Computed values

| formula | symmetry | system | method | remark | result | expt. |
|---|---|---|---|---|---|---|
| CaBiS2Br | C2/m | - | rev-vdW-DF2 | - | enthalpy of formation -1.41 eV/atom | - |
| Cs2NaTa3O9 | P-3m1 | - | r2SCAN-L | - | computed energy band gap 2.14 eV | - |
| C | Fd-3m | -2.4% uniaxial strain along [111] | AIREBO (force field) | - | E(ε) − E(0) 15.75 meV/atom; uniaxial stress σ (positive in tension) -38.59 GPa | - |
| Hg2Zn4TeSSe4 | C2 | +2.4% shear strain between [100] and [010] | DFT-HSE06 | without LO-TO splitting | highest phonon wavenumber at q = 0 (without LO–TO splitting) 285 cm⁻¹ | - |
| SnCu$_4$Sc | F$\bar{4}$3m, no. 216 | - | optB88-vdW | - | DOS within ~0.4 eV of E$_F$ 0.611 states/eV per atom | - |
| AlB2-type CaSi2 | P6/mmm | - | DFT-HSE06 | - | DOS within ~0.2 eV of E$_F$ 0.477 states/eV per atom; ⟨v$_F$⟩ 7.046 10⁵ m/s | - |
| HgRb$_2$GeSe$_4$ | I$\bar{4}$2m, no. 121 | - | DFT-HSE06 | - | V/N 30.7 Å3/atom | - |
| Gd3As2Bi | P-3m1 | - | DFT-HSE06 | - | enthalpy of formation -1.48 eV/atom | - |
| Cu$_3$HfSe$_3$S | R3m, no. 160 | - | DFT-PBEsol | - | isotropic aggregate V$_P$ 3.118 km s⁻¹; transverse wave speed c$_T$ in a polycrystalline solid 1.701 km s⁻¹; Debye temperature derived from elastic moduli 203.0 K | - |
| Ti4TaCo3 | P4/mmm | -0.8% uniaxial strain along [110] | EAM (force field) | - | V/N 15.1 Å3/atom | - |
| V$_4$N$_3$ | I4/mmm, no. 139 | - | optB88-vdW | - | DOS within ~0.2 eV of E$_F$ 0.679 states/eV per atom | - |
| PbMgSnTe3 | Imm2 | - | DFT-HSE06 | - | computed energy band gap 0.36 eV | - |
| Al$_2$GaSc$_3$N$_6$ | P$\bar{3}$m1, no. 164 | - | DFT-r2SCAN | - | CBM effective mass 0.43 m0 | - |
| WMo$_3$O$_{12}$ | P1, no. 1 | - | DFT-r2SCAN | - | wavenumber of the lowest-lying optical phonon at the Brillouin zone centre (negative if imaginary) 67.68 cm⁻¹ | - |
| PdAg7 | Fm-3m | on the lattice of PdZn7 | DFT-PBEsol | - | DOS within ~0.2 eV of E$_F$ 0.236 states/eV per atom | - |
| GaInPAs | P3m1, no. 156 | - | BEEF-vdW | - | enthalpy of formation -0.25 eV/atom | - |
| TiTaSi | P4/nmm | - | PET-OMAD-S (machine-learned potential) | - | enthalpy of formation -0.56 eV/atom | - |
| Al$_7$Ru$_2$ | P$\bar{3}$1m, no. 162 | - | DFT-r2SCAN | - | D$_{calc}$ 4.896 g/cc; mean NN distance 2.631 Å; a-axis lattice constant 4.855 Å; unit cell dimension c 6.496 Å; avg. NN distance at the Ru site (12 neighbors) 2.715 Å | - |
| chalcopyrite AgGaSe2 | I-42d | - | r2SCAN+D3(BJ) | - | V/N 24.4 Å3/atom | volume = 24.42 Å³/atom (diffraction) |
| AlB$_6$N$_4$P$_3$ | R3m, no. 160 | -1.5% biaxial strain in the (0001) plane | GFN1-xTB (tight binding) | - | V/N 9.1 Å3/atom | - |
| In5NP4 | R3m | -3% uniaxial strain along [0001] | DFT-r2SCAN | without LO-TO splitting | highest phonon wavenumber at q = 0 (without LO–TO splitting) 520 cm⁻¹ | - |
| Cd$_3$Ba$_3$SbAs$_2$H$_3$ | R3, no. 146 | - | DFT-r2SCAN | - | enthalpy of formation -0.79 eV/atom | - |
| vacancy-ordered double perovskite cesium zirconium bromide | Fm$\bar{3}$m, no. 225 | - | HSE06+BSE | - | E$_b$^exc of the direct-exciton ground state 1.588 eV; lowest dipole-allowed exciton energy 2.694 eV | - |
| AlPd$_8$ | I4/mmm, no. 139 | - | optPBE-vdW | - | DOS within ~0.2 eV of E$_F$ 1.137 states/eV per atom | - |
| double perovskite MgBa$_2$TeO$_6$ | - | - | DFT-HSE06 | - | V/N 13.4 Å3/atom | - |
| Ti$_2$HfC | Cmmm, no. 65 | - | PET-OMAD-S (machine-learned potential) | - | bulk elastic modulus 118 GPa | - |
| ScRuNiIn | F-43m | - | DFT (LDA) | - | wavenumber of the lowest-lying optical phonon at the Brillouin zone centre (negative if imaginary) 171.8 cm⁻¹ | - |
| SrP | P-6m2 | on the lattice of CaP | DFT-HSE06 | - | computed energy band gap 1.19 eV | - |
| SrBa$_2$As$_2$ | P$\bar{3}$m1, no. 164 | +1.5% biaxial strain in the (0001) plane, other dimensions held | DFT-r2SCAN | - | E(ε) − E(0) 4.157 meV/atom; direction-averaged in-plane stress σ$_{ip}$ (positive for tension) 1.178 GPa | - |
| InNiCu$_2$ | P4/mmm, no. 123 | - | DFT-PBEsol | - | Debye temperature derived from elastic moduli 329.5 K | - |
| Zn$_5$Mg$_2$STe$_6$ | R3m, no. 160 | - | DFT-r2SCAN | - | CBM effective mass 0.24 m0 | - |
| BaHOBr | P6$_3$mc, no. 186 | on the lattice of SrHOBr | DFT-HSE06 | - | computed energy band gap 6.31 eV | - |